Calculated properties

## alpha-beryllium oxide, Zn_Be, 1 out of 36
r²SCAN results
substitution energy E_sub: 3.83 eV

## chalcopyrite magnesium silicon phosphide, In_Mg, 1 out of 10
SCAN+rVV10 results
remark: doubtful: it includes the strain energy of another functional's geometry
substitution energy E_sub: 1.97 eV

## scandium arsenate (space group P21/c)
SevenNet-l3i5 (machine-learned potential) results
bulk elastic modulus: 174 GPa

## CTa2, (11-20)-oriented slab, roughly 8 angstroms thick
r²SCAN results
WF: 3.56 eV

## hafnium digermanide (space group P6222)
PET-OMAD-S (machine-learned potential) results
V/N: 17.3 Å3/atom
experiment: HfGe2 (Cmcm): volume = 18.03 Å³/atom (diffraction)

## TaRh3 (space group P63/mmc), (0001) surface, 6.6 Å film
PET-OMat-S (machine-learned potential) results
γ_surf: 2.23 J/m2

## Mn2SnS6 (space group C2/m), V_S^0 (next to 3 Mn), 27-atom supercell, referenced to the pure elements
BEEF-vdW results
remark: doubtful: it includes the strain energy of another functional's geometry
defect formation energy: 1.17 eV

## HfWO4 (100) surface (space group Cmmm), 13.5 Å slab
r²SCAN results
mean nearest-neighbour (NN) spacing: 1.970 Å
height difference between the highest and lowest nuclei in the film: 13.23 Å
minimum atomic pair distance r_min: 1.884 Å